Simulation summary

Measurements on CrVO4 (Cmcm) find a highest zone-centre phonon of 930 cm⁻¹ (powder, Raman spectroscopy). At the r2SCAN+U level, α-MnMoO4-type CrVO4 (remark: without LO-TO splitting) shows a highest-frequency Γ mode without LO–TO splitting of 950 1/cm.